First-principles data

TlPbMnBr5 (space group C2/c); r2SCAN+U+rVV10; volume: 35 Å³ per atom
TlPb$_2$CeBr$_8$ (space group P2/m); r2SCAN+U; volume: 39 Å³ per atom
KNbOBr$_2$Cl$_2$ (space group C2); r2SCAN+rVV10; volume: 26 Å³ per atom
Eu$_2$VO$_4$(SO$_4$) (space group I-4m2); r²SCAN; volume: 14 Å³ per atom
BaAu$_6$Sb$_4$ (space group P-6); r²SCAN; volume: 24 Å³ per atom
BaLa$_5$Sb$_6$ (space group C2/m); r2SCAN+rVV10; volume: 36 Å³ per atom
WNiPt (space group Imm2); r²SCAN; volume: 14 Å³ per atom
Mn$_2$(SO$_4$)(OH)$_2$ (space group C2/c); r2SCAN+U; volume: 11 Å³ per atom; vs observed: volume 10.66 Å³/atom (diffraction)
Ta2Nb9 (space group C2/m); r²SCAN; volume: 18 Å³ per atom
SrCa$_2$Ag$_3$ (space group P4/mmm); r²SCAN; volume: 26 Å³ per atom
LiFeWO$_4$Cl (space group P2$_1$/m); r2SCAN+U; volume: 16 Å³ per atom
Na2CuPd2O6 (space group C2/m); r²SCAN; volume: 12 Å³ per atom